Simulation summary

| Crystal | Space group | Case | Method | Remark | Result | experimental value |
|---|---|---|---|---|---|---|
| CuPt-ordered In0.5Ga0.5As | R3m | - | r2SCAN meta-GGA | doubtful: the gap is so narrow that the bands may be crossed or inverted | theoretical smallest direct gap 0.105 eV | In0.5Ga0.5As (alloy, F-43m): band gap 0.72 eV (polycrystal, 300 K, direct, n = 5e16 to 2.5e18 cm-3, photoconductivity) |
| Bi2TiAlO6 | Fm-3m | at 9 GPa | PET-OMat-S (machine-learned potential) | - | volume 11.2 Å³/atom | - |
| orthorhombic dibismuth triselenide | Pnma | - | GFN1-xTB (tight binding) | doubtful: it relaxed to a cell whose proportions differ from the given one's by over 8% | volume 25.2 Å³/atom | volume 28.11 Å³/atom (diffraction) |
| ZrWO5 | Pm | (001) in-plane biaxial strain of -1% | r2SCAN meta-GGA | - | lattice constant a 3.845 Å; lattice constant b 3.756 Å; lattice constant c 6.575 Å; density 6.248 g/cm³; mean distance to the nearest neighbour 1.895 Å; shortest distance from W to its first shell of neighbours 1.783 Å | - |
| Hg2Bi | Fd-3m | - | GGA-PBEsol | - | density of states within about 0.2 eV of the Fermi level 0.522 states/eV per atom | - |
| Li4VH4 | I4/m | - | PET-OMat-S (machine-learned potential) | not the ground state; doubtful: it relaxed to a cell whose proportions differ from the given one's by over 8% | bulk modulus 38 GPa | - |
| CoPd3SiGe3 | Pm | - | MACE-MPA-0 (machine-learned potential) | - | bulk modulus 130 GPa | - |
| CdCu3S2Se2 | P3m1 | - | PET-OMAD-S (machine-learned potential) | - | bulk modulus 72 GPa | - |
| MoB | I41/amd | +3% biaxial strain in the (100) plane | r2SCAN meta-GGA | - | lattice constant c 17.49 Å; density 8.243 g/cm³; mean distance to the nearest neighbour 2.110 Å; shortest distance from B to its first shell of neighbours 1.852 Å; longest distance from B to its first shell of neighbours 1.916 Å; strain normal to the (100) plane -1.800 % | unstrained MoB (α, MoB type, I41/amd): a = 3.11, c = 16.97 Å; unstrained MoB (α, tetragonal, I41/amd): density 8.77 g/cm³ (theoretical density) |
| ReCr2O6 | P42/mnm | - | PBE+U | - | largest spin moment on one atom 3.000 μB | ordered moment 1.63 μB (for Cr, 2 K, neutron powder diffraction) |
| BiAsSe2Te | - | sheet, on the lattice of BiSbSe2Te | GGA-PBEsol | - | ionization potential 5.79 eV | - |
| HfTiV2O8 | P2 | at 3 GPa | GGA-PBEsol | - | volume 11.4 Å³/atom | - |
| CSi2 | P-3m1 | +1.5% uniaxial strain parallel to [11-20] | SCAN | - | density of states within about 0.2 eV of the Fermi level 0.187 states/eV per atom | - |
| HfSn2SiO8 | Cmmm | (001) in-plane biaxial strain of -1.5% | MACE-MPA-0 (machine-learned potential) | - | energy relative to the unstrained cell 5.489 meV/atom; mean in-plane stress, positive in tension -5.309 GPa | - |
| PtNi7Ge7Si | Cm | (001) in-plane biaxial strain of +0.8% | GGA-PBEsol | - | longest distance from Ge to its first shell of neighbours 2.830 Å; strain normal to the (001) plane -0.849 % | - |
| AlHg | P-6m2 | - | GGA-PBE | - | volume 21.5 Å³/atom | - |
| Cd3Hg2S3Se2 | R3m | - | AM05 | doubtful: it includes the strain energy of another functional's geometry | formation energy -0.41 eV/atom | - |
| copper antimony diselenide (CuSbSe2) | R3m | - | DFT-LDA | - | volume 24.6 Å³/atom | - |
| ordered Mg0.25Zn0.75S | P3m1 | (0001) in-plane biaxial strain of +2% | MACE-MPA-0+D3(BJ) (machine-learned potential) | - | energy relative to the unstrained cell 6.618 meV/atom; mean in-plane stress, positive in tension 2.555 GPa | - |
| ordered Sn0.5Si0.5O2 | P2 | +2.4% equibiaxial strain in (100), other strain components zero | GGA-PBEsol | - | mean distance to the nearest neighbour 1.722 Å; shortest distance from Si to its first shell of neighbours 1.629 Å; longest distance from Si to its first shell of neighbours 1.654 Å | - |
| Cs2ZrPAs | Immm | - | GGA-PBE | - | lattice constant a 5.177 Å; lattice constant b 5.328 Å; lattice constant c 15.06 Å; density 3.701 g/cm³; mean distance to the nearest neighbour 2.985 Å | - |
| ordered Mg0.5Cd0.5Te | P-4m2 | - | GGA-PBEsol | - | lowest optical phonon at the zone centre (negative if imaginary) 42.56 cm⁻¹ | - |
| Cr2Fe2C | P4/mmm | -1% uniaxial strain parallel to [001] | MACE-MPA-0 (machine-learned potential) | - | energy relative to the unstrained cell 1.227 meV/atom; uniaxial stress, positive in tension -3.739 GPa | - |
| CrVS4 | P-6m2 | +2.25% [11-20]/[0001] shear strain | PBE+D3(BJ) | - | magnetic moment 0.11 μB/atom | - |
| V3Mn3Sn2 | P-6m2 | (0001) in-plane biaxial strain of +0.8% | PET-OMat-S (machine-learned potential) | - | energy relative to the unstrained cell 1.093 meV/atom; mean in-plane stress, positive in tension 1.508 GPa | - |
| Hf2TiVO8 | Cm | - | GGA-PBEsol | - | largest spin moment on one atom 0.948 μB | - |
| Hf3TiO8 | Immm | +3% uniaxial strain along [100] | GGA-PBEsol | - | hole mass (harmonic mean over directions) 1.885 m_e; uniaxial stress, positive in tension 10.85 GPa | - |
| CdMnSeTe | R-3m | - | rSCAN | - | magnetic moment 1.03 μB/atom | - |
| CsCl-type YZn | - | - | CHGNet 0.3.0 (machine-learned potential) | - | bulk modulus 54 GPa | bulk modulus 64.2 GPa (single crystal, from single-crystal elastic constants) |
| chromium(III) nitride (CrN) | I4/mmm | - | DFT-LDA | doubtful | density of states within about 0.4 eV of the Fermi level 0.727 states/eV per atom | - |
| zirconium(IV) silicate (ZrSiO4) | F-43m | - | PW91 | - | volume 23.7 Å³/atom | ZrSiO4 (I41/amd): volume 10.94 Å³/atom (diffraction) |
| KAu4In6 | P-6m2 | - | LAK | - | volume 25.4 Å³/atom | volume 22.70 Å³/atom (293 K, diffraction) |